First-principles data

[PET-MAD-S 1.6 (machine-learned potential)] Ru₂Sc₃ [P6₃/m]: formation energy from the elements = -0.30 eV atom⁻¹
[DFT-LDA] Sn4SiGe5 [Imm2]: average DOS within approximately ±0.2 eV of the Fermi level = 0.055 states/eV per atom
[GGA-PBE] Cd₃SiO₅ [P4/nmm]: V/N = 13.5 Å^3/atom
[GGA-PBE] TlCoLi₄ [Fmmm]: V/N = 17.0 Å^3/atom
[DFT-LDA] TlCsBrF₂ [Imm2], [001] axis strained uniaxially by +2%: E_strained − E_unstrained = 0.543 meV/atom, axial stress under uniaxial loading (tensile positive) = 0.369 GPa
[PET-OMat-S (machine-learned potential)] zinc-blende ZnS: V/N = 20.2 Å^3/atom; vs measured: volume = 19.09 Å³/atom (diffraction)
[DFT-LDA] TiWSi₂ [P6̄m2]: V/N = 14.3 Å^3/atom
[MACE-MPA-0 (machine-learned potential)] Ga₂InScO₆ [Cm]: V/N = 12.5 Å^3/atom
[PET-OMAD-S (machine-learned potential)] ZnCdS₂ [P3m1]: polycrystalline shear modulus in the Voigt-Reuss-Hill approximation = 23.28 GPa, isotropic Young's modulus in the Voigt–Reuss–Hill (VRH) scheme = 62.48 GPa, second-order elastic constant C11 = 94.72 GPa, second-order elastic constant C12 = 50.76 GPa, second-order elastic constant C13 = 45.53 GPa, second-order elastic constant C33 = 122.7 GPa
[GGA-PBE] Ba2AlTaO6 [P4/mmm]: polycrystalline shear modulus in the Voigt-Reuss-Hill approximation = 103.8 GPa, isotropic Young's modulus in the Voigt–Reuss–Hill (VRH) scheme = 254.2 GPa, second-order elastic constant C11 = 305.3 GPa, second-order elastic constant C12 = 100.4 GPa, second-order elastic constant C13 = 99.55 GPa
[DFT-LDA] ZnCd₂S₃ [I4̄m2], [100] axis strained uniaxially by +3%: average electron effective mass = 0.14 mₑ
[PBE+D3(BJ)] W₄S₅Se₃ [Cm], [001] axis strained uniaxially by +0.5%: lattice constant a = 25.40 angstrom, cell parameter along the b axis = 3.196 angstrom, unit-cell edge length c = 5.567 angstrom, volumetric mass density = 8.529 g/cm^3, nearest-neighbor distance averaged over all atoms = 2.441 angstrom, smallest first-neighbour distance of tungsten = 2.402 angstrom
[GGA-PBEsol] SnTiSr₂O₆ [I4/m], [100] axis strained uniaxially by +0.8%: E_strained − E_unstrained = 0.554 meV/atom, axial stress under uniaxial loading (tensile positive) = 1.787 GPa
[DFT-LDA] RePtW₂S₈ [P3m1]: magnetic moment per atom = 0.00 μB/atom
[r²SCAN] CuAl2-type Mo₂B, +2% isotropic strain within the (001) plane: V/N = 12.5 Å^3/atom; vs measured: unstrained Mo2B (I4/mcm): volume = 12.15 Å³/atom (diffraction)
[MACE-MPA-0 (machine-learned potential)] Ir₃RhO₈ [P2/m]: bulk modulus K = 237 GPa
[HSE] WSiO4 [F-43m]: theoretical energy gap = 0.00 eV
[SevenNet-l3i5 (machine-learned potential)] PbSc2NbO6 [R32]: formation energy from the elements = -2.51 eV atom⁻¹
[GGA-PBE] Rh₃Ge [Pm3̄m]: bulk modulus K = 214 GPa
[PBEsol+U] Cr₂CaBaO₆ [P4/mmm], AFM, alternating (001) planes (remark: doubtful: it includes the strain energy of another functional's geometry): ΔE vs. ferromagnetic start = -1.79 meV per Cr atom
[r²SCAN] BaHfV2O7 [Imma]: V/N = 12.2 Å^3/atom
[HSE06@PBE] tetragonal ZrSrO₃ [I4/mcm]: theoretical smallest direct gap = 5.689 eV
[HSE] anatase-type ZrO₂: theoretical energy gap = 5.57 eV; vs measured: ZrO2 (phase not stated): band gap = 5.83 eV
[PET-OMat-S (machine-learned potential)] SnCdSSe [R3m]: formation energy from the elements = -0.41 eV atom⁻¹